First-principles data

MACE-MPA-0 (machine-learned potential) predicts that cubic TiMn2Ga (Fm-3m, #225) (+2.4% biaxial strain parallel to (001)) has a V/N of 13.9 A^3/atom.

optB88-vdW predicts that LiHSe (Cc) (+1.6% uniaxial strain along [001]) has a V/N of 18.3 A^3/atom.

PBEsol predicts that 1T-PdSe2 (at p = 5 GPa) has a V/N of 18.1 A^3/atom. Measurements on PdSe2 (Pbca) at ambient pressure find a volume of 21.20 Å³/atom (diffraction).

SevenNet-l3i5 (machine-learned potential) gives hexagonal Sn2PbSi (P-6m2, #187) (remark: doubtful: it relaxed to a cell whose proportions differ from the given one's by over 8%) a V/N of 33.7 A^3/atom.

r2SCAN+rVV10+SOC predicts that tetragonal Mg2Zr2Zn (I4/mmm, #139) has a V/N of 20.4 A^3/atom.

r²SCAN predicts that tetragonal Ti4W (I4/m, #87) has a V/N of 16.9 A^3/atom.

r²SCAN gives rhombohedral Ca2Pd3Si (R-3m, #166) (+2% biaxial strain parallel to (11-20)) a V/N of 18.6 A^3/atom.

r²SCAN predicts that LiAuO2 (C2/m) has a V/N of 11.2 A^3/atom.

TM predicts that RbTl2NbSe4 (I-42m) (at 1 GPa) has a V/N of 29.9 A^3/atom.

rVV10 gives 1T-MnSe2 (+2.25% biaxial strain parallel to (0001)) a V/N of 21.5 A^3/atom. In the lab, unstrained MnSe2 (Pa-3) shows a volume of 22.02 Å³/atom (diffraction).

LDA predicts that trigonal ordered Nb0.5Ta0.5SiC2 (P3m1, #156) (uniaxial [11-20] strain of -2.4%) has a V/N of 11.9 A^3/atom.

PBEsol gives ZnAlB4 (P6/mmm) a V/N of 8.7 A^3/atom.

PET-OMAD-S (machine-learned potential) predicts that MoSi2-type Au2Al (I4/mmm, #139) has a V/N of 16.1 A^3/atom.

PBEsol predicts that tetragonal CoAlGe (P4/nmm, #129) has a V/N of 13.8 A^3/atom.

HSE12 gives Ba2V3O9 (P21) (+0.5% biaxial strain in the (001) plane) a V/N of 15.1 A^3/atom. When unstrained Ba2V3O9 (P21) is measured, the volume is 14.70 Å³/atom (diffraction).

PET-MAD-S 1.6 (machine-learned potential) gives orthorhombic CaMgO2 (Pmmn, #59) a V/N of 11.6 A^3/atom.